DFT results

Q: What does r²SCAN give for delafossite PtCoO₂?
A: The length of lattice vector a is 2.824 Å, the length of lattice vector c is 17.84 Å, the D_calc is 11.56 g/cc and the mean distance to the closest neighbouring atom is 1.924 Å.
Measurements on PtCoO2 (R-3m) find a = 2.82, c = 17.8 Å (delafossite).

Q: What does r²SCAN give for MoW2 in I4/mmm (remark: without LO-TO splitting)?
A: The highest optical phonon frequency at Γ is 257 cm⁻¹.

Q: What does PBEsol give for TaHfC₂ in P-3m1?
A: The θD^el is 514.2 K.

Task: estimate the r2SCAN+rVV10 result for KInTe₂ in I4/mcm.
Answer: hole eff. mass (directional harmonic avg.) 0.596 m_0

Q: What does PBEsol give for Li₈Se₃O in Pm-3m?
A: The G_Hill is 8.33 GPa, the E_VRH is 23.40 GPa, the max. Γ phonon freq. (computed cell) is 540.1 cm⁻¹ and the Poisson's ratio νH in the Hill approximation is 0.405.

Task: estimate the mBJ result for Li₂O in Fm-3m (-1% equibiaxial strain in (001)) (remark: doubtful).
Answer: electron effective mass 0.59 m_0

Q: What does PBEsol give for CsO₃Cl in R3m?
A: The hole eff. mass (directional harmonic avg.) is 2.986 m_0.

Q: What does PBEsol give for WC-type MoP (P = 2 GPa)?
A: The volume change is -0.839 %.

Q: What does PBEsol give for Ga₃Pt in Pm-3n (constrained to the Ti₃Pt lattice)?
A: The mean distance to the closest neighbouring atom is 2.563 Å and the avg. NN distance at the Ga site (14 neighbors) is 2.893 Å.

Task: estimate the SevenNet-0 (machine-learned potential) result for NbSiC2 in P-4m2.
Answer: ΔEf 0.00 eV/atom

Q: What does PET-OMAD-S (machine-learned potential) give for CsCl-type TiRu?
A: The longitudinal wave velocity of the polycrystalline aggregate is 6.259 km s⁻¹, the polycrystalline shear wave velocity is 3.429 km s⁻¹ and the θD^el is 471.1 K.

Q: What does PBEsol give for otavite (CdCO₃) in R-3c (-0.75% uniaxial deformation along [0001])?
A: The strain energy is 0.141 meV/atom and the applied uniaxial stress (σ > 0 for tension) is -0.481 GPa.

Q: What does PET-OMat-S (machine-learned potential) give for hexagonal ZnS (+1% equibiaxial strain in (0001))?
A: The atomic volume is 20.5 Å^3/atom.
Measurements on unstrained ZnS (P63mc) find a volume of 19.81 Å³/atom (diffraction).

Q: What does PBEsol give for IrRhAg2 in P3m1?
A: The elastic stiffness coefficient c13 is 116.7 GPa, the elastic stiffness coefficient c33 is 296.1 GPa, the elastic stiffness coefficient c44 is 44.16 GPa, the isotropically averaged Drude plasma energy is 5.710 eV, the basal-plane Drude plasma energy ħω_p is 6.149 eV and the Drude ħω_p (c-axis component) is 4.711 eV.

Task: estimate the PBEsol result for rock salt YS (remark: without LO-TO splitting).
Answer: highest optical phonon frequency at Γ 299 cm⁻¹

Q: What does MACE-MPA-0 (machine-learned potential) give for rock salt ScSe?
A: The longitudinal wave velocity of the polycrystalline aggregate is 4.944 km s⁻¹, the polycrystalline shear wave velocity is 2.756 km s⁻¹ and the θD^el is 334.6 K.